Computed values

Task: estimate the optB88-vdW result for ordered Hf$_{0.5}$Zr$_{0.25}$Ti$_{0.25}$O$_{2}$ (No. 25) (at 10 gigapascals) (remark: doubtful: the differences between the cells may be largely numerical noise or rounding).
Answer: mean electron effective mass 1.27 electron masses

Task: estimate the PET-OMat-S (machine-learned potential) result for FeCo (No. 123).
Answer: volume 11.3 Å³ per atom
As measured, FeCo (Pm-3m) has a volume of 11.66 Å³/atom (diffraction).

Task: estimate the PBEsol result for a 2D slab of MoVS$_{4}$ (in the NbMoS$_{4}$ lattice).
Answer: work function 6.08 eV

Q: What does MACE-MPA-0 (machine-learned potential) give for Sn$_{4}$Cd$_{4}$CuAu (No. 5)?
A: The formation energy is 0.00 eV per atom.

Q: What does PET-OMAD-S+D3(BJ) (machine-learned potential) give for chalcopyrite AlAgSe$_{2}$ (No. 122) (-1.5% equibiaxial strain in (100)) (remark: without LO-TO splitting)?
A: The highest zone-center phonon frequency is 369 cm⁻¹.

Q: What does MS2 give for W6CoCu (Pm-3)?
A: The net magnetic moment is 0.25 μB per atom.

Q: What does PBEsol give for B2 ZrRu (Pm-3m) (-2.4% biaxial strain in the (001) plane)?
A: The volume is 16.4 Å³ per atom.
Experiment gives unstrained ZrRu (Pm-3m) a volume of 17.16 Å³/atom (diffraction).

Task: estimate the PBE result for ordered HfNiGe$_{0.5}$Si$_{1.5}$ (No. 6) (+1% axial strain in the [100] direction).
Answer: calculated band gap 0.00 eV